Calculated properties

* Sn6SiO8 [F-43m]: DFT (r2SCAN) mean atomic volume 18.5 Å3/atom; vs experiment: Sn6SiO8 (P63mc): volume = 18.77 Å³/atom (diffraction)
* Zr2Al3Si [P63/mmc]: DFT (r2SCAN) mean atomic volume 16.9 Å3/atom
* Cs2PbBiAs [C2/m]: DFT (r2SCAN) mean atomic volume 46.9 Å3/atom
* Fe2Hf3Ta2O13 [C2/m]: DFT-PBE mean atomic volume 13.7 Å3/atom
* Na3Fe2CuAs3 [Cmme]: DFT (r2SCAN) mean atomic volume 18.8 Å3/atom
* TlPO2F2 [P-1]: rev-vdW-DF2 mean atomic volume 17.4 Å3/atom
* La2Fe2S5 [Cmc21]: DFT (r2SCAN) mean atomic volume 20.7 Å3/atom; vs experiment: volume = 20.85 Å³/atom (diffraction)
* Hf2RhIn8 [P4/mmm]: DFT (r2SCAN) mean atomic volume 21.8 Å3/atom
* ScMgB [Cmcm]: DFT (r2SCAN) mean atomic volume 16.7 Å3/atom
* Na2MnBr2Cl2 [Cmmm]: DFT (r2SCAN) mean atomic volume 25.8 Å3/atom
* La3TiAu2Bi3 [P63/mcm]: r²SCAN+rVV10 mean atomic volume 27.2 Å3/atom
* Y6RhTe2 [P-62m]: DFT-PBE mean atomic volume 27.0 Å3/atom
* NiMoN2 [P63/mmc]: DFT (r2SCAN) mean atomic volume 9.4 Å3/atom
* Ag2ZnFeO4 [P2/m]: DFT (r2SCAN) mean atomic volume 12.2 Å3/atom
* ZnZr(BO3)2 [P-31c]: DFT-PBE mean atomic volume 10.3 Å3/atom
* Fr3AuPb4 [P-4m2]: r²SCAN+rVV10 mean atomic volume 46.1 Å3/atom